{"formula": "InGaSSe", "case": "sheet, bilayer, parallel stacking, S over Se", "xc": "PBE+D3(BJ)", "remark": "doubtful", "ionization energy [eV]": 5.3}
{"formula": "LiMg", "sg": "P-6m2, hexagonal", "case": "(3+3) SL", "xc": "DFT (PBEsol)", "remark": "doubtful", "mean distance to the nearest neighbour [Å]": 3.073, "mean distance from Li to its 12 nearest neighbours [Å]": 3.100}
{"formula": "Ta2CuAgS4", "sg": "P3m1, trigonal", "case": "(2+2) SL", "xc": "vdW-DF-cx", "density of states within about 0.4 eV of the Fermi level [states/eV per atom]": 0.105}
{"formula": "Au3CuSn2Sb2", "sg": "P2/m, monoclinic", "case": "(1+1) SL", "xc": "r2SCAN meta-GGA", "formation energy [eV/atom]": 0.0}
{"formula": "Ta2NbCrP4", "sg": "Pmn2_1, orthorhombic", "case": "(2+2) SL", "xc": "DFT (PBE)", "mean distance from Cr to its 6 nearest neighbours [Å]": 2.434}
{"formula": "CuTaO3", "sg": "R-3c, rhombohedral", "experiment": "band gap 2.23 eV (powder, diffuse reflectance)", "xc": "DFT-LDA", "computed band gap [eV]": 0.8}
{"formula": "GeSi2", "sg": "I4_1/amd, tetragonal", "xc": "vdW-DF", "bulk modulus [GPa]": 70}
{"formula": "CeYCu2Zn2P4", "sg": "Pm, monoclinic", "case": "(1+1) SL", "xc": "DFT-LDA", "remark": "doubtful: it includes the strain energy of another functional's geometry", "formation energy [eV/atom]": -0.8}
{"formula": "TiVMo", "sg": "Imma", "xc": "DFT (PBEsol)", "formation energy [eV/atom]": 0.2}
{"formula": "CsLaHfZrO6", "sg": "Cm, monoclinic", "case": "(1+1) SL", "xc": "MACE-MPA-0+D3(BJ) (machine-learned potential)", "formation energy [eV/atom]": -3.4}
{"formula": "WMoS4", "sg": "P-6m2, hexagonal", "experiment": "WMoS4 (alloy, P63/mmc): band gap 1.4 eV (photoluminescence at ambient conditions)", "xc": "DFT (PBE)", "computed band gap [eV]": 0.8}
{"formula": "LiCdB2", "sg": "P-6m2, hexagonal", "case": "(3+3) SL", "xc": "DFT (PBE)", "density of states within about 0.4 eV of the Fermi level [states/eV per atom]": 0.176}
{"formula": "Si2CGe", "sg": "Pmn2_1, orthorhombic", "xc": "GFN1-xTB (tight binding)", "volume [Å³/atom]": 17}
{"formula": "ZrTiN2", "sg": "P-6m2", "case": "3 + 3 superlattice", "xc": "DFT-LDA", "density of states within about 0.4 eV of the Fermi level [states/eV per atom]": 0.343}
{"formula": "Ag2MnCoO4", "sg": "P-3m1", "case": "1 + 1 superlattice", "xc": "PET-OMat-S (machine-learned potential)", "volume [Å³/atom]": 12}
{"formula": "paraelectric hexagonal yttrium manganite", "sg": "P6_3/mmc, hexagonal", "experiment": "YMnO3 (hexagonal, P63cm): density 5.14 g/cm³ (single crystal)", "xc": "DFT-LDA", "lattice constant a [Å]": 3.514, "lattice constant c [Å]": 11.07, "density [g/cm³]": 5.381, "mean distance to the nearest neighbour [Å]": 1.953, "mean distance from Mn to its 5 nearest neighbours [Å]": 1.951}
{"formula": "TaSnSe2S2", "sg": "Pm, monoclinic", "case": "(1+1) SL", "xc": "PBE+D3(BJ)", "volume [Å³/atom]": 23}
{"formula": "InGaSb2", "sg": "P3m1, trigonal", "xc": "DFT (PBEsol)", "volume [Å³/atom]": 32}
{"formula": "Ti2Ta2CN", "sg": "Cmm2, orthorhombic", "case": "(2+2) SL", "xc": "DFT (PBE)", "volume [Å³/atom]": 13}
{"formula": "Pd2SiGe", "sg": "Pmc2_1, orthorhombic", "case": "(1+1) SL", "xc": "PET-OMAD-S (machine-learned potential)", "shear modulus (Hill average) [GPa]": 52.89, "Young's modulus (Hill average) [GPa]": 141.6, "highest zone-centre vibration of the computed cell [cm⁻¹]": 344.9, "Poisson's ratio (Hill average)": 0.339, "longitudinal speed of sound in a polycrystal [km/s]": 5.030, "transverse speed of sound in a polycrystal [km/s]": 2.482}
{"formula": "CaAlIn", "sg": "Imma, orthorhombic", "case": "(1+1) SL", "xc": "DFT (PBEsol)", "density of states within about 0.4 eV of the Fermi level [states/eV per atom]": 0.485}
{"formula": "Ti4P2IBr", "sg": "P-6m2, hexagonal", "case": "(1+1) SL", "xc": "DFT (PBE)", "density [g/cm³]": 5.316, "mean distance to the nearest neighbour [Å]": 2.573, "lattice constant a [Å]": 3.443, "lattice constant c [Å]": 14.00, "mean distance from Br to its 6 nearest neighbours [Å]": 2.768, "mean distance from I to its 6 nearest neighbours [Å]": 2.867}
{"formula": "cadmium fluoride", "case": "sheet", "xc": "HSEsol", "computed smallest direct gap [eV]": 5.840}
{"formula": "Sc2NbVSi4", "sg": "Pm, monoclinic", "case": "(2+2) SL", "xc": "optB88-vdW", "density of states within about 0.4 eV of the Fermi level [states/eV per atom]": 0.469}
{"formula": "InAlP2", "sg": "Pmc21", "xc": "PBE+D3", "mean electron effective mass [m_e]": 0.28}
{"formula": "orthorhombic calcium chloride", "sg": "Pnnm, orthorhombic", "experiment": "volume 28.09 Å³/atom (diffraction)", "xc": "MACE-MPA-0+D3(BJ) (machine-learned potential)", "volume [Å³/atom]": 27}
{"formula": "Li2CuAgF4", "sg": "P-3m1, trigonal", "case": "(2+2) SL", "xc": "DFT (PBE)", "density of states within about 0.4 eV of the Fermi level [states/eV per atom]": 0.219}
{"formula": "Co2Sb2PS", "sg": "Pm", "xc": "RPBE", "remark": "doubtful: it includes the strain energy of another functional's geometry", "formation energy [eV/atom]": -0.2}
{"formula": "HfZrCN", "sg": "C2/m, monoclinic", "case": "(1+1) SL", "xc": "WC", "formation energy [eV/atom]": -1.7}
{"formula": "NbMo3", "sg": "P4/mmm, tetragonal", "xc": "PBE+SOC", "density of states within about 0.4 eV of the Fermi level [states/eV per atom]": 0.560}
{"formula": "GeSb2Te4", "case": "sheet", "xc": "TPSS", "remark": "doubtful", "electron affinity [eV]": 4.1}
{"formula": "schiavinatoite (BNbO4)", "xc": "DFT (PBEsol)", "formation energy [eV/atom]": -2.7}